Calculated properties

AuScGe (#186), (11-20) plane strained biaxially by +2%; DFT-r2SCAN; unit-cell edge length a: 4.371 Å; lattice parameter c: 7.054 Å; density ρ: 9.126 g cm⁻³; average distance from each atom to its closest neighbor: 2.685 Å; d_min(Ge–first shell): 2.605 Å; first-shell Ge bond distance (max.): 3.368 Å; vs experiment: unstrained AuScGe (P63mc): a = 4.308, c = 6.846 Å (X-ray diffraction)
Mo3WSe2Te6 (#156); SCAN (remark: doubtful: it includes the strain energy of another functional's geometry); ΔH_f: -0.30 eV/atom
Ni3CdCs4F12 (#166); HSE03; maximum site-projected spin moment: 1.782 Bohr magnetons
Fe4InNaO8 (#216); DFT (LDA) (remark: not the ground state; doubtful); maximum site-projected spin moment: 3.356 Bohr magnetons
ScLuCaTe2Se2 (#10); PET-OMat-S (machine-learned potential); isotropic shear modulus μ (Hill approximation): 25.03 GPa; Young's modulus (Voigt–Reuss–Hill average): 61.80 GPa; Hill-averaged Poisson ratio: 0.234; speed of sound (longitudinal, polycrystalline): 3.664 km/s; polycrystalline shear wave velocity: 2.158 km/s; Debye temperature from elastic constants: 229.9 K
Sn3HfO8 (#47); LAK; m_e*: 0.29 m0
ordered Ga0.25In0.75N (#156); PET-MAD-S 1.6+D3(BJ) (machine-learned potential); volume per atom: 14.4 A^3/atom
Ga8Te2Se3S3 (#8); r2SCAN+D3(BJ); density ρ: 4.774 g cm⁻³; average distance from each atom to its closest neighbor: 2.428 Å; unit-cell edge length a: 16.28 Å; b-axis lattice constant: 3.780 Å; lattice parameter c: 13.03 Å; angle between the a and c axes of the conventional cell: 96.24 deg
VTi2Sc (#25), in the unit cell of ScHf2V; DFT-PBE; average distance from each atom to its closest neighbor: 2.931 Å; Ti-site bond length averaged over the 12 nearest neighbours: 3.088 Å
klockmannite CuSe; PET-MAD-S 1.6 (machine-learned potential); ΔH_f: -0.18 eV/atom; vs experiment: formation enthalpy -39.5 kJ/mol (α, 298.15 K, direct synthesis calorimetry)
Ag2AuCo (#25), ferromagnetic order; DFT-r2SCAN (remark: doubtful: it includes the strain energy of another functional's geometry); ΔH_f: 0.22 eV/atom
GeO2 (#56), (001) plane strained biaxially by +1.5%; DFT-PBEsol; m_e*: 0.38 m0